First-principles data

formula	space group	system	functional	remark	result	experiment
Na₂CdTiO₄	#82	-	PBEsol	-	elastic stiffness c33 72.68 GPa; elastic stiffness c44 33.46 GPa; νH 0.353; longitudinal wave velocity of the polycrystalline aggregate 4.978 km/s; vt (polycrystal) 2.375 km/s; Debye temperature ΘD from the average sound velocity 322.9 K	-
Cd₅S₂Te₃	#119	-	HSE06	-	calculated smallest direct gap 1.404 eV; hole conductivity effective mass (directional harmonic mean) 0.287 m_e	-
Au₂Al₂SSe₃	#5	-	r2SCAN	-	bulk elastic modulus 32 GPa	-
TiSiC₂	#115	under uniaxial strain of +2.4% in the [100] direction, other dimensions fixed	N12-SX	-	calculated bandgap energy 1.8 eV	-
AgLaPtAu	#160	-	PBEsol	-	mean atomic volume 22 Å³/atom	-
Ta₂WN₃	#190	-	PET-OMat-S (machine-learned potential)	-	heat of formation -0.8 eV/atom	-
CdIn₂SeTe₃	#1	-	PBEsol	doubtful	static relative permittivity 13	-
Pt5Ag	P4/mmm	-	HSE06	-	calculated bandgap energy 0.0 eV	-
beta-W-type Nb₃In	-	-	r2SCAN	-	mean atomic volume 19 Å³/atom	volume 18.64 Å³/atom (diffraction)
Ti₃NbN₄	#139	-	PBEsol	-	min. optical phonon freq. at Γ (imag. as negative) 201.6 1/cm	-
TaPd₂Ni	#123	biaxially strained by -3.6% in the (001) plane	r2SCAN	-	average DOS within approximately ±0.2 eV of the Fermi level 1.245 states/eV per atom; average Fermi velocity 1.963 10⁵ m/s; degree of spin polarisation around EF 47.20 %; highest spin magnetic moment among all atomic sites 0.280 μ_B; strain-induced change in total energy 42.35 meV per atom; mean biaxial stress (tension positive) -13.78 GPa	-
VPbO₂	#166	-2% [11-20] uniaxial strain	PBEsol	-	magnetic moment 0.4 μB/atom	-